{"formula": "Zr2CoIr3In2", "sg": "C222", "case": "+3% biaxial strain in the (010) plane", "xc": "PBEsol+DMFT", "largest lasting moment of a d shell in the paramagnet [μB]": 0.880, "largest instantaneous moment of a d shell [μB]": 1.569, "mass enhancement of the quasiparticles": 2.214}
{"formula": "Y₂ScRh₃", "sg": "P4/mmm, #123", "xc": "PBEsol", "elastic constant C33 [GPa]": 174.2, "elastic constant C44 [GPa]": 44.02, "Drude plasma energy (mean over directions) [eV]": 4.864, "Drude plasma energy (in the basal plane) [eV]": 4.750, "Drude plasma energy (along c) [eV]": 5.085, "resistivity times mean free path, ρλ (mean over directions) [10⁻¹⁶ Ω m²]": 14.03}
{"formula": "TaTiAu₈", "sg": "Cmmm, #65", "xc": "PET-OMAD-S (machine-learned potential)", "lowest optical phonon at the zone centre (negative if imaginary) [cm⁻¹]": 54.97}
{"formula": "LiLa₂AuO₂Te₂", "sg": "P4̄m2, #115", "xc": "SevenNet-0 (machine-learned potential)", "remark": "without LO-TO splitting", "highest zone-center phonon [cm⁻¹]": 387}
{"formula": "YLaSi₂", "sg": "Pmc2₁, #26", "xc": "MACE-MPA-0 (machine-learned potential)", "formation energy [eV per atom]": -0.77}
{"formula": "Y₃AuNiCuAl₃", "sg": "P6̄, #174", "xc": "optB86b-vdW", "volume [Å³ per atom]": 19.2}
{"formula": "CaMgTl₂BrCl₅", "sg": "P1, #1", "case": "at 1 GPa", "xc": "PBEsol", "lowest optical phonon at the zone centre (negative if imaginary) [cm⁻¹]": 20.78, "mean electronic relative permittivity": 3.905, "long-wavelength refractive index (mean over directions)": 1.976}
{"formula": "MoS₃", "sg": "Imma, #74", "case": "-1% biaxial strain in the (001) plane", "xc": "r2SCAN+SOC", "volume [Å³ per atom]": 19.2}
{"formula": "HfRuTiSi₂", "sg": "I4̄m2, #119", "xc": "r2SCAN", "lowest optical phonon at the zone centre (negative if imaginary) [cm⁻¹]": 108.0}
{"formula": "SrPdAg4", "sg": "P-6m2", "case": "-1% biaxial strain in the (10-10) plane", "xc": "PBEsol", "lowest optical phonon at the zone centre (negative if imaginary) [cm⁻¹]": 57.49}
{"formula": "Pd4Ga", "sg": "Cmmm", "case": "on the lattice of Pd4Si", "xc": "HSE06", "density of states within about 0.2 eV of the Fermi level [states/eV per atom]": 0.335}
{"formula": "Hf₂Pt₃", "sg": "I4/mmm, #139", "xc": "HSE06", "formation energy [eV per atom]": -1.27}
{"formula": "Be2HgZnTe4", "sg": "Cm", "xc": "HSE06", "volume [Å³ per atom]": 27.0}
{"formula": "ZnSiO₃", "sg": "Pm3̄m, #221", "xc": "SCAN", "calculated band gap [eV]": 0.33}
{"formula": "LaSeO₃H", "sg": "P2₁/m, #11", "xc": "r2SCAN", "remark": "without LO-TO splitting", "highest zone-center phonon [cm⁻¹]": 1120}
{"formula": "ZrTiGe2Si2", "sg": "C2/m", "xc": "PET-OMAD-S (machine-learned potential)", "volume [Å³ per atom]": 16.0}
{"formula": "Zn6S2Se3Te", "sg": "P3m1", "xc": "Stillinger-Weber (force field)", "remark": "without LO-TO splitting", "highest zone-center phonon [cm⁻¹]": 430}
{"formula": "PNO", "sg": "P4̄, #81", "xc": "r2SCAN", "lowest optical phonon at the zone centre (negative if imaginary) [cm⁻¹]": 87.77, "mean lattice thermal conductivity at 300 K [W/(m K)]": 39.85, "lattice thermal conductivity across the c axis at 300 K [W/(m K)]": 43.96, "lattice thermal conductivity along the c axis at 300 K [W/(m K)]": 31.63, "mean lattice thermal conductivity at 300 K with a single isotope of each element [W/(m K)]": 39.88}
{"formula": "scheelite-type SrMoO₄", "sg": "I4₁/a, #88", "xc": "PET-OMat-S (machine-learned potential)", "volume [Å³ per atom]": 15.2, "expt.": "volume 14.55 Å³/atom (diffraction)"}
{"formula": "CsTlO2", "sg": "R-3m", "case": "-0.75% biaxial strain in the (0001) plane", "xc": "M05", "calculated smallest direct gap [eV]": 3.592}
{"formula": "Zn4Hf4BiSb3", "sg": "I4mm", "xc": "HSE06", "formation energy [eV per atom]": -0.35}
{"formula": "Ba₃SrZn₂Bi₂Sb₂", "sg": "Pm, #6", "xc": "HSE12s", "volume [Å³ per atom]": 36.5}
{"formula": "Mg₂GeSn", "sg": "I4/mmm, #139", "xc": "PET-MAD-S 1.6 (machine-learned potential)", "elastic constant C11 [GPa]": 58.32, "elastic constant C12 [GPa]": 61.24, "elastic constant C13 [GPa]": 26.71, "elastic constant C33 [GPa]": 101.9, "elastic constant C44 [GPa]": 9.97}
{"formula": "CoNi₂Ga", "sg": "P4/mmm, #123", "case": "-3% uniaxial strain along [001]", "xc": "HSEsol", "density of states within about 0.2 eV of the Fermi level [states/eV per atom]": 0.363, "spin polarisation near the Fermi level [%]": -49.06, "largest spin moment on one atom [μB]": 1.902, "energy relative to the unstrained cell [meV/atom]": 16.13, "uniaxial stress, positive in tension [GPa]": -3.150}
{"formula": "Ag₂Ga₂SSe₃", "sg": "C2, #5", "case": "+1.6% biaxial strain in the (001) plane, other dimensions held", "xc": "HSE06", "calculated smallest direct gap [eV]": 1.495, "energy relative to the unstrained cell [meV/atom]": 4.795, "mean in-plane stress, positive in tension [GPa]": 1.919}
{"formula": "NaGaAsH", "sg": "P3m1, #156", "xc": "r2SCAN", "remark": "doubtful: two programs disagree under PBEsol", "hole mass (harmonic mean over directions) [m_e]": 0.197}
{"formula": "Ba₃NP", "sg": "P6₃/mmc, #194", "xc": "PBEsol", "electron effective mass [electron masses]": 0.31}
{"formula": "Mg₂AgZn₂Hg", "sg": "C2/m, #12", "case": "+0.75% biaxial strain in the (001) plane", "xc": "r2SCAN", "remark": "without LO-TO splitting", "highest zone-center phonon [cm⁻¹]": 245}
{"formula": "LaPO₃", "sg": "R3m, #160", "xc": "r2SCAN", "formation energy [eV per atom]": -2.88}
{"formula": "frohbergite (FeTe₂)", "xc": "PET-OMAD-S (machine-learned potential)", "bulk modulus [GPa]": 103}
{"formula": "HfSnSe₄", "sg": "P2/m, #10", "xc": "HSE06+D3(BJ)", "formation energy [eV per atom]": -0.93}
{"formula": "NaLiHgSiSe4", "sg": "I-4", "xc": "r2SCAN+D3(BJ)-ATM", "hole mass (harmonic mean over directions) [m_e]": 1.212, "highest zone-centre vibration of the computed cell [cm⁻¹]": 435.3, "energy of mixing from Li2HgSiSe4 and Na2HgSiSe4 in the I-42m structure [meV/atom]": 11.34}